ordered Sc0.5In0.5N [P4/mmm] by GW (G0W0@PBE) => calculated smallest valence-to-conduction band gap at the same k-point 1.125 eV
ordered Si0.5Sn0.5 [R-3m], -1% biaxial strain in the (11-20) plane by GFN1-xTB (tight binding) => elastic strain energy 1.704 meV/atom, mean in-plane normal stress in the tension-positive convention -0.997 GPa
NaTiSSe [Pmm2], +1% biaxial strain in the (001) plane by r2SCAN => net spin moment 0.25 μB/atom
V2NbMoO8 [Pm] by r2SCAN => D(E) averaged from about 0.4 eV below to about 0.4 eV above EF 0.399 states/eV per atom, spin polarisation of the electronic states near the Fermi level 70.45 %, highest spin moment of any atom 1.663 μB
Rh by PBE => elastic constant C44 181.7 GPa, Voigt-Reuss-Hill Poisson ratio ν_VRH 0.252, speed of sound (longitudinal, polycrystalline) 6.138 km/s, polycrystalline shear wave velocity 3.536 km/s, Debye temperature ΘD from the average sound velocity 483.4 K [observed: C44 184 GPa (fcc, 300 K), Poisson's ratio 0.26 (fcc), longitudinal speed of sound 6 km/s (polycrystal), transverse speed of sound 3.64 km/s (polycrystal), Debye temperature 480 K (0 K)]
PtPdTi2Ge4 [Pm] by PET-OMat-S (machine-learned potential) => E_f -0.43 eV atom⁻¹
Ta2NbSbO10 [Pmm2] by PBE0 => calculated smallest valence-to-conduction band gap at the same k-point 4.037 eV
ordered Ge0.2Si0.8C [R3m] by SevenNet-l3i5+D3(BJ) (machine-learned potential) => lowest zone-centre optic mode frequency (negative when imaginary) 117.1 cm⁻¹
GeTi2O6 [C2] by r2SCAN0 => calculated smallest valence-to-conduction band gap at the same k-point 6.614 eV
Li5InN2Te [P4/mmm] by LDA => direction-averaged hole mass mh (harmonic mean) 0.644 m_e, shear modulus (VRH average) 26.57 GPa, Young's modulus E in the Hill approximation 67.94 GPa, elastic constant C11 77.99 GPa, elastic constant C12 32.51 GPa
ZnIn2SiO6 [P4/mmm] by PBE => D(E) averaged from about 0.2 eV below to about 0.2 eV above EF 0.129 states/eV per atom
YScAlN3 [P3m1], +2.4% uniaxial strain along [1-100], other dimensions held by LDA => mean NN distance 2.201 Å, shortest bond length from Y to its first coordination sphere 2.339 Å, maximum first-shell Y–neighbour separation r_max 2.346 Å
L12 Ag3Mg [Pm-3m] by r2SCAN => atomic volume 17.5 Å3/atom [observed: volume 17.34 Å³/atom (diffraction)]
CoCu2Al [Immm] by PBEsol => atomic volume 11.5 Å3/atom
BiSbSeTe2, two-dimensional crystal, -1.5% uniaxial strain along a shortest lattice vector by PBEsol => electron band mass 0.09 m_e
ordered AlP0.5Sb0.5 [P3m1], at 3 GPa by LDA (remark: without LO-TO splitting) => highest optical phonon frequency at Γ 438 cm⁻¹